Q: What does r2SCAN give for Al₃Cu₇Ca₂ (P2/m, monoclinic)?
A: The bulk modulus B0 is 96 GPa.

Task: estimate the r2SCAN result for FeCo4Ga (C2/m).
Answer: bulk modulus B0 180 GPa

Q: What does r2SCAN give for AuScO2 (P63/mmc)?
A: The bulk modulus B0 is 150 GPa.

Q: What does r2SCAN give for Co₄Hf₃Ge₂Si₂ (Immm, orthorhombic)?
A: The bulk modulus B0 is 180 GPa.

Q: What does r2SCAN give for CuSr₂Si (R3m, rhombohedral)?
A: The bulk modulus B0 is 24 GPa.

Task: estimate the r2SCAN result for NaCl-type yttrium antimonide.
Answer: bulk modulus B0 64 GPa
In the lab, it shows a bulk modulus of 58 GPa (synchrotron powder X-ray diffraction under pressure).

Task: estimate the r2SCAN+rVV10 result for AgAlS₂O₈ (C2/m, monoclinic).
Answer: bulk modulus B0 67 GPa

Task: estimate the r2SCAN result for Heusler Co2MnGa (Fm-3m).
Answer: bulk modulus B0 192 GPa

Q: What does r2SCAN give for Si₂BP (P4̄m2, tetragonal)?
A: The bulk modulus B0 is 125 GPa.

Task: estimate the r2SCAN result for hexagonal Pt₃U.
Answer: bulk modulus B0 205 GPa
In the lab, it shows a bulk modulus of 208.1 GPa.

Q: What does r2SCAN give for HfTi3C2 (P-3m1)?
A: The bulk modulus B0 is 142 GPa.

Task: estimate the r2SCAN result for SmAu3Al7 (R-3c).
Answer: bulk modulus B0 112 GPa

Q: What does r2SCAN give for TlMoTi₂ (P4/mmm, tetragonal)?
A: The bulk modulus B0 is 136 GPa.

Q: What does r2SCAN give for MnSc₆As₂ (P6̄2m, hexagonal)?
A: The bulk modulus B0 is 75 GPa.

Task: estimate the r2SCAN result for NbTi₃C₄ (R3̄m, rhombohedral).
Answer: bulk modulus B0 275 GPa

Task: estimate the r2SCAN+rVV10 result for Sr₃Li₄P₄ (Immm, orthorhombic).
Answer: bulk modulus B0 51 GPa

Task: estimate the r2SCAN result for TiAl3-type Ni₃Ta.
Answer: bulk modulus B0 244 GPa

Task: estimate the r2SCAN result for reidite (ZrSiO4) (I41/a).
Answer: bulk modulus B0 246 GPa
Experimentally, ZrSiO4 (I41/amd) has a bulk modulus of 224.5 GPa (single crystal, isothermal).

Q: What does r2SCAN give for RuLa₂N₃ (Immm, orthorhombic)?
A: The bulk modulus B0 is 159 GPa.

Q: What does r2SCAN give for Sr₅B₄TeO₁₄ (P4/mnc, tetragonal)?
A: The bulk modulus B0 is 86 GPa.

Task: estimate the r2SCAN result for Mg₂SiO₄ (magnesium orthosilicate) (Cmc2₁, orthorhombic).
Answer: bulk modulus B0 190 GPa
Experimentally, Mg2SiO4 (forsterite, Pnma) has a bulk modulus of 130 GPa.

Q: What does r2SCAN give for Ga₃ZnTi₅ (P6₃/mcm, hexagonal)?
A: The bulk modulus B0 is 124 GPa.

Q: What does r2SCAN+U give for mullite-type Al₂Fe₂Bi₂O₉?
A: The bulk modulus B0 is 101 GPa.

Task: estimate the r2SCAN result for MgBaO₂ (P3₁21, trigonal).
Answer: bulk modulus B0 86 GPa

Task: estimate the r2SCAN+U result for CaFeO₅As (P2₁2₁2₁, orthorhombic).
Answer: bulk modulus B0 79 GPa

Task: estimate the r2SCAN result for FeB-type manganese monoboride (Pnma, orthorhombic).
Answer: bulk modulus B0 271 GPa

Task: estimate the PBEsol result for FeLaSi (P4/nmm, tetragonal).
Answer: bulk modulus B0 68 GPa

Q: What does r2SCAN give for Al₁₂Fe (Im3̄, cubic)?
A: The bulk modulus B0 is 89 GPa.

Q: What does r2SCAN give for MnMoP (Pnma, orthorhombic)?
A: The bulk modulus B0 is 200 GPa.

Task: estimate the r2SCAN result for CaCu2Sn2 (C2/m).
Answer: bulk modulus B0 69 GPa

Task: estimate the r2SCAN+rVV10 result for NaCl-type scandium monoselenide.
Answer: bulk modulus B0 92 GPa

Q: What does r2SCAN+rVV10 give for InTeS (P2₁/c, monoclinic)?
A: The bulk modulus B0 is 30 GPa.